DFT results

| Compound | Space group | Case | Functional | Remark | Result | experimental value |
|---|---|---|---|---|---|---|
| GaHg2CuSe2S2 | P1 | - | PBEsol | - | transverse elastic wave velocity in the polycrystal 1.812 km/s; θD from elastic constants 212.9 K | - |
| MoW3Si2C6 | P3m1 | - | PBEsol | - | E_f 0.37 eV atom⁻¹ | - |
| ferric oxide | R-3c | - | PBEsol | without LO-TO splitting | top zone-centre optical mode 630 1/cm | highest zone-centre phonon 610 cm⁻¹ (corundum-type alpha, powder, Raman spectroscopy) |
| ZnCoRhTa | I-4m2 | external pressure of 20 GPa | HSE06 | - | DOS within ~0.2 eV of EF 0.240 states/eV per atom; mean Fermi velocity ⟨vF⟩ 7.418 10⁵ m/s | - |
| SrO3 | Aea2 | - | DD-PBE0 | - | calculated lowest direct bandgap 6.479 eV | - |
| Cd3MnO4 | Pmmm | - | r2SCAN | not the ground state | volume per atom 12.5 Å³/atom | - |
| cubic AlPt3 | - | - | r²SCAN+SOC | - | DOS within ~0.2 eV of EF 0.616 states/eV per atom; mean Fermi velocity ⟨vF⟩ 3.627 10⁵ m/s | - |
| SnCu2BeS4 | I-42m | - | PBEsol | - | Hill-averaged shear modulus GH 35.00 GPa; VRH-averaged elastic modulus E 92.23 GPa; elastic modulus C11 112.8 GPa; elastic modulus C12 71.39 GPa; elastic modulus C13 68.55 GPa; elastic modulus C33 115.1 GPa | - |
| Pd2NiTi3Ge3 | Amm2 | [100] axis strained uniaxially by +3% | r2SCAN | - | distance from Pd to its farthest first-shell neighbor 3.070 Å; strain averaged over the two transverse directions -0.974 % | - |
| L12 PtCu3 | - | - | PBEsol | - | volume per atom 12.3 Å³/atom | - |
| Ta3WMo2 | P4/mmm | - | HSE06 | - | compression modulus 254 GPa | - |
| WMoNb2V2P6 | R3 | - | PBEsol | - | elastic modulus C33 436.5 GPa; elastic modulus C44 198.4 GPa; maximum phonon frequency at Γ (simulation cell) 446.0 1/cm; E_mix (ref. VNbMoP3 and VNbWP3, both R3) -0.349 meV/atom; Poisson's ratio (Voigt–Reuss–Hill average) 0.239; polycrystalline longitudinal sound velocity 7.262 km/s | - |
| zirconium disulfide | R-3m | under biaxial strain of -1% in the (0001) plane | rVV10 | without LO-TO splitting | top zone-centre optical mode 339 1/cm | unstrained ZrS2 (P-3m1): highest zone-centre phonon 335 cm⁻¹ (Raman at room temperature) |
| TlCs2Cl3 | Immm | under biaxial strain of +1.5% in the (001) plane | r2SCAN | - | volume per atom 40.1 Å³/atom | - |
| RbYO2 | R-3m | - | HSE06@PBE | - | calculated band gap 5.34 eV | - |
| yttrium monocarbide | R-3m | - | r2SCAN | - | DOS within ~0.2 eV of EF 0.405 states/eV per atom; mean Fermi velocity ⟨vF⟩ 3.356 10⁵ m/s; ħω_p,c 1.565 eV; orientation-averaged ρλ product 22.33 10⁻¹⁶ Ω m²; (ρλ)_ab 16.59 10⁻¹⁶ Ω m²; product of resistivity and electron mean free path along the c direction 72.52 10⁻¹⁶ Ω m² | - |
| GaAl2CaSi | I4mm | - | r2SCAN | - | frequency of the lowest Γ-point optical mode (negative values denote imaginary frequencies) 106.0 1/cm | - |
| SnSrNa2S4 | I-42m | - | r2SCAN | - | calculated lowest direct bandgap 3.042 eV | SnSrNa2S4 (R3c): band gap 3.12 eV (powder, optical absorption edge) |
| CdSiBi2 | I-42d | uniaxial [100] strain of +2%, laterally clamped | LDA | - | frequency of the lowest Γ-point optical mode (negative values denote imaginary frequencies) 20.69 1/cm | - |
| Ga5IrY | P4/mmm | - | MACE-MPA-0 (machine-learned potential) | without LO-TO splitting | top zone-centre optical mode 233 1/cm | - |
| AlCuMg4 | I422 | - | LDA | - | volume per atom 18.6 Å³/atom | - |
| Mo3S2SeTe3 | Cm | - | HSE06+D3(BJ) | - | calculated band gap 1.16 eV | - |
| CdB2ZrS3O3 | P1 | - | HISS | - | calculated band gap 3.85 eV | - |
| Zn2BeS3 | Imm2 | - | LDA | - | volume per atom 16.9 Å³/atom | - |
| rhombohedral graphite (C) | R-3m | +1.12% shear strain between [1-100] and [11-20] | r²SCAN+rVV10 | without LO-TO splitting | top zone-centre optical mode 1601 1/cm | unstrained C (diamond, Fd-3m): highest zone-centre phonon 1332 cm⁻¹ (single crystal, T2g, Raman) |
| InLuC3N6 | R3c | - | HSE06 | - | polycrystalline longitudinal sound velocity 5.396 km/s; transverse elastic wave velocity in the polycrystal 2.643 km/s; θD from elastic constants 359.7 K | - |
| Co2Zn3Y | Cmmm | - | PBEsol | - | net magnetization 0.28 μ_B/atom | - |
| calcite calcium carbonate | R-3c | under biaxial strain of +2.25% in the (10-10) plane | MN12-SX | - | calculated band gap 6.88 eV | - |
| SrPAs | Cmcm | - | r2SCAN | doubtful: it includes the strain energy of another functional's geometry | E_f -0.67 eV atom⁻¹ | - |
| Sc4C2SbTe | P-6m2 | - | PBEsol | without LO-TO splitting | top zone-centre optical mode 514 1/cm | - |
| Na2AsPS4 | P1 | - | PBEsol | - | maximum phonon frequency at Γ (simulation cell) 499.9 1/cm; E_mix (ref. NaAsS2 and NaPS2, both Cc) -0.477 meV/atom; Hill-averaged shear modulus GH 8.84 GPa; VRH-averaged elastic modulus E 22.95 GPa; Poisson's ratio (Voigt–Reuss–Hill average) 0.297; polycrystalline longitudinal sound velocity 3.454 km/s | - |
| tellurium trioxide | R-3c | under biaxial strain of -1.6% in the (10-10) plane | PET-MAD-S 1.6 (machine-learned potential) | - | energy relative to the unstrained structure 5.492 meV/atom; half-trace of the in-plane stress tensor (compression negative) -4.819 GPa | - |